First-principles data

Task: estimate the DFT-r2SCAN result for chalcopyrite copper gallium ditelluride (space group No. 122).
Answer: mean atomic volume 27.3 Å³/atom

Q: What does DFT-r2SCAN give for Zr2Ta2CoIrSi4 (space group No. 21) (remark: doubtful)?
A: The mean atomic volume is 16.2 Å³/atom.

Q: What does DFT-PBEsol give for RbPN2 (space group Fd-3m)?
A: The mean atomic volume is 13.1 Å³/atom.

Task: estimate the DFT-HSE06 result for Pt2ZnCu5 (space group I4/mmm).
Answer: mean atomic volume 13.0 Å³/atom

Task: estimate the r2SCAN-L result for W4CuGa (space group No. 97).
Answer: mean atomic volume 15.0 Å³/atom

Task: estimate the SOGGA result for BeHg3Te3S (space group R3m).
Answer: mean atomic volume 28.2 Å³/atom

Task: estimate the DFT-PBEsol result for Ta2N (space group P-31m).
Answer: mean atomic volume 13.1 Å³/atom

Q: What does DFT-PBEsol give for TaRh5 (space group Cmmm)?
A: The mean atomic volume is 14.0 Å³/atom.

Task: estimate the GFN1-xTB (tight binding) result for In6P2As3Sb (space group No. 156).
Answer: mean atomic volume 28.4 Å³/atom

Q: What does OFR2 give for tungsten mononitride (WN) (space group No. 62)?
A: The mean atomic volume is 10.1 Å³/atom.
As measured, WN (P-6m2) has a volume of 10.23 Å³/atom (diffraction).

Q: What does DFT-HSE06 give for TaSn (space group No. 139)?
A: The mean atomic volume is 22.3 Å³/atom.

Task: estimate the r2SCAN+D3(BJ)-ATM result for monoclinic CaGe2O5.
Answer: mean atomic volume 11.3 Å³/atom
In the lab, CaGe2O5 (P1) shows a volume of 11.28 Å³/atom (diffraction).

Task: estimate the DFT-PBEsol result for ordered Cd0.5Hg0.25Zn0.25Se (space group No. 25).
Answer: mean atomic volume 26.7 Å³/atom

Task: estimate the Tersoff (force field) result for ordered Si0.125Ge0.875 (space group No. 115) (uniaxial [110] strain of -2%).
Answer: mean atomic volume 22.1 Å³/atom

Task: estimate the DFT-PBEsol result for Mg2Nb2O7 (space group No. 12).
Answer: mean atomic volume 13.5 Å³/atom

Task: estimate the SevenNet-l3i5+D3(BJ) (machine-learned potential) result for SrZnC2O6 (space group No. 148).
Answer: mean atomic volume 11.8 Å³/atom

Task: estimate the DFT (LDA) result for ordered Hg0.5Zn0.5S0.5Se0.5 (space group No. 160) ((0001)-plane biaxial strain: -1%).
Answer: mean atomic volume 22.9 Å³/atom

Task: estimate the r2SCAN+D3(BJ) result for PoTe3Se8 (space group C2).
Answer: mean atomic volume 29.0 Å³/atom

Task: estimate the MACE-MPA-0 (machine-learned potential) result for Ag2ZnPbTe4 (space group No. 121).
Answer: mean atomic volume 33.9 Å³/atom

Task: estimate the EAM (force field) result for TiCuAl6 (space group No. 225).
Answer: mean atomic volume 16.3 Å³/atom

Q: What does DFT (LDA) give for NiAuSn (space group No. 139)?
A: The mean atomic volume is 16.6 Å³/atom.

Q: What does PBE0 give for chalcopyrite cadmium germanium diphosphide (space group No. 122) ((001)-plane biaxial strain: +1%)?
A: The mean atomic volume is 22.6 Å³/atom.
Experiment gives unstrained CdGeP2 (I-42d) a volume of 22.15 Å³/atom (diffraction).

Q: What does DFT-r2SCAN give for A15 V3Ge (space group No. 223)?
A: The mean atomic volume is 13.3 Å³/atom.
In the lab, V3Ge (Pm-3n) shows a volume of 13.48 Å³/atom (diffraction).

Task: estimate the DFT-r2SCAN result for Zr2RuIn (space group P4/mmm).
Answer: mean atomic volume 19.9 Å³/atom